Computed values

Task: estimate the PBE+D2 result for hexagonal Sc$_3$GaN$_4$ (scandium gallium nitride) in P6$_3$mc, hexagonal (remark: doubtful: it includes the strain energy of another functional's geometry).
Answer: ΔH$_f$ -1.44 eV per atom

Task: estimate the PBE result for a nanosheet of ScSbSe$_2$Te (in-plane ε$_{xx}$ = ε$_{yy}$ = +0.5%) (remark: doubtful).
Answer: electron affinity 4.94 eV

Task: estimate the HSE06 result for Ga2ScN3 in P63mc.
Answer: theoretical electronic band gap 3.24 eV

Task: estimate the RPBE result for monoclinic Sn$_3$Ge$_2$SiN$_8$ in Pm, monoclinic (+1.5% axial strain in the [100] direction).
Answer: CBM effective mass 0.20 m0

Q: What does MACE-MPA-0 (machine-learned potential) give for Zr2VN in P63/mmc (remark: without LO-TO splitting)?
A: The highest Γ-point phonon frequency is 414 1/cm.

Q: What does vdW-DF-cx give for LuCu2Li in Fm-3m (on the lattice of LuCu2In) (remark: without LO-TO splitting)?
A: The highest Γ-point phonon frequency is 342 1/cm.

Task: estimate the r²SCAN result for NaEuHfWO6 in F-43m (remark: doubtful: it includes the strain energy of another functional's geometry).
Answer: ΔH$_f$ -2.96 eV per atom

Task: estimate the r²SCAN result for δ-AuSn in P63/mmc.
Answer: cell volume per atom 23.0 Å³ per atom
In the lab, AuSn (P63/mmc) shows a volume of 22.35 Å³/atom (diffraction).